Computed values

Formula & Symmetry & lab value & Method & Remark & Calculated bandgap [eV] \\
\hline
LiBF4 & I-4 & - & PBE0 & - & 11.03 \\
IrHS2 & Pnnm, no. 58 & - & HSE06 hybrid DFT & - & 1.35 \\
SnAuLu & F-43m, no. 216 & - & DFT (PBE) & - & 0.00 \\
ZnMg2As2 & P3m1, no. 156 & - & HSE06 hybrid DFT & - & 1.08 \\
Rh2EuSi2 & I4/mmm, no. 139 & - & r2SCAN meta-GGA & - & 0.00 \\
Rb2Pb2S3 & I213 & - & HSE06 hybrid DFT & - & 2.12 \\
tetragonal HfSrO3 & - & HfSrO3 (cubic perovskite, Pm-3m): band gap 6.1 eV & G0W0 with spin-orbit coupling & - & 6.28 \\
CaCdO2 & I41/amd & Cd0.5Ca0.5O (alloy, Fm-3m): optical gap 2.83 eV & r²SCANh & - & 2.49 \\
Ni7Na13O20 & P-1, no. 2 & - & r²SCAN+U & - & 0.53 \\
W2CuYO8 & P-1, no. 2 & - & r2SCAN meta-GGA & - & 1.33 \\
Cs2ThF6 & Imm2 & - & HSE06 hybrid DFT & - & 7.52 \\
ThPbRb2F8 & Pm, no. 6 & - & HSE06 hybrid DFT & - & 6.61 \\
SrCaHf2O6 & R3 & - & DD-RSH-CAM with spin-orbit coupling & - & 7.42 \\
CuAgCs2O2 & C2/m, no. 12 & - & HSE06 hybrid DFT & - & 2.31 \\
GaBr & Fm-3m, no. 225 & - & r²SCAN+rVV10 & - & 1.44 \\
FeBiLaKO6 & C2/m, no. 12 & - & r²SCAN+U & - & 0.98 \\
3R-MoSe2 & - & MoSe2 (R3m): optical gap 1.54 eV (nanostructure, 1 layer, photoluminescence) & HSE06 hybrid DFT & - & 1.36 \\
CdLi2SiS4 & Pna21, no. 33 & CdLi2SiS4 (orthorhombic, Pmn21): band gap 3.76 eV & HSEsol & - & 3.88 \\
ZnNd2BaS5 & I4/mcm, no. 140 & - & HSE06 hybrid DFT & 4f levels left out & 2.07 \\
CdBiO2Cl & P21/m, no. 11 & - & G0W0 with spin-orbit coupling & - & 4.55 \\
Na2MgFeH6 & P-3m1 & - & r2SCAN meta-GGA & - & 1.71 \\
SnHgCs2 & Cmcm, no. 63 & - & HSE06 hybrid DFT & - & 0.54 \\
CuLuPbS3 & R3m, no. 160 & - & HSE06 hybrid DFT & - & 1.74 \\
Ag5Mg & P-62m, no. 189 & - & r2SCAN meta-GGA & - & 0.00 \\
nordenskiöldine (CaSnB2O6) & - & - & HSE06 hybrid DFT & - & 5.88 \\
PdTl2Cl4 & P4/mmm, no. 123 & - & HSE06 hybrid DFT & - & 2.09 \\
rutile SnO2 & P42/mnm, no. 136 & band gap 3.5 eV (n-type electrode) & an optimally tuned hybrid with spin-orbit coupling & - & 3.65 \\
MgTe2O5 & P42/nbc, no. 133 & - & HSEsol & - & 4.65 \\
NaPb3 & P63/mmc & NaPb3 (cubic, Pm-3m): band gap 0 eV (a metal, no gap) & DFT-LDA & - & 0.00 \\
Co2Y6B & Immm, no. 71 & - & DFT (PBEsol) & - & 0.00 \\
PaTlSe3 & Pm-3m, no. 221 & - & HSE06 hybrid DFT & - & 1.65 \\
In2Pd6Si & P-62m, no. 189 & - & r2SCAN meta-GGA & - & 0.00 \\